According to r2SCAN meta-GGA, the (110) surface of Bi2Pd (Fm-3m) (9.5 Å film) (remark: doubtful) has a density of states within about 0.2 eV of the Fermi level of 0.522 states/eV per atom. At the r²SCAN+D3(BJ) level, the (11-20) facet of trigonal TaTi2SiC4 (P3m1, trigonal) (8.2 Å thick film) shows a density of states within about 0.2 eV of the Fermi level of 0.202 states/eV per atom. According to r2SCAN meta-GGA, Si3C (Cmcm) has a density of states within about 0.2 eV of the Fermi level of 0.076 states/eV per atom. According to GGA-PBEsol, the (010) surface of Y6Bi3TeSe2 (C2/m) (6.4 Å film) has a density of states within about 0.2 eV of the Fermi level of 0.464 states/eV per atom. At the HSE12s level, a (001) film of PtPd8Sn2 (about 12 Å thick (on the ordered crystal's own axes), with Cu for the outermost Pd) (remark: doubtful) shows a density of states within about 0.2 eV of the Fermi level of 0.394 states/eV per atom. According to optB88-vdW, the (100) surface of InGa3 (I4/mmm) (6.1 Å film) (remark: doubtful) has a density of states within about 0.2 eV of the Fermi level of 0.409 states/eV per atom. At the HSE06 hybrid DFT level, a (001) slab of CoNi2Al2 (slab thickness of about 7 Å, indexed in the ordered cell, Ni atoms nearest the surface replaced with Ag) shows a density of states within about 0.2 eV of the Fermi level of 0.224 states/eV per atom, a spin polarisation near the Fermi level of 15.65 % and a largest spin moment on one atom of 0.779 μB. At the r2SCAN meta-GGA level, a (001) film of CuSn2 (about 12 Å thick, with Al for the outermost Sn) (remark: doubtful) shows a density of states within about 0.2 eV of the Fermi level of 0.439 states/eV per atom. At the DFT-LDA level, Heusler TiCo2Sn (Fm-3m, cubic) shows a density of states within about 0.2 eV of the Fermi level of 0.899 states/eV per atom, a mean Fermi velocity of 1.889 10⁵ m/s, a spin polarisation near the Fermi level of -16.95 % and a largest spin moment on one atom of 0.785 μB. Measurements on TiCo2Sn (Fm-3m) find an ordered moment of 1.03 μB (for Co, Moment per Co). According to r²SCAN+D3(BJ)-ATM, the (110) facet of tetragonal CaMgLa2 (P4/mmm, tetragonal) (14.1 Å thick film) has a density of states within about 0.2 eV of the Fermi level of 0.946 states/eV per atom. According to GGA-PBEsol, ZrPd5In4 (P4/mmm) has a density of states within about 0.2 eV of the Fermi level of 0.415 states/eV per atom, a shear modulus (Hill average) of 32.75 GPa, a Young's modulus (Hill average) of 90.76 GPa, an elastic constant C11 of 153.4 GPa, an elastic constant C12 of 128.1 GPa and an elastic constant C13 of 117.0 GPa. According to r²SCAN+SOC, the (110) facet of tetragonal IrRh2Al3 (P4/mmm, tetragonal) (8.4 Å thick film) has a density of states within about 0.2 eV of the Fermi level of 0.390 states/eV per atom.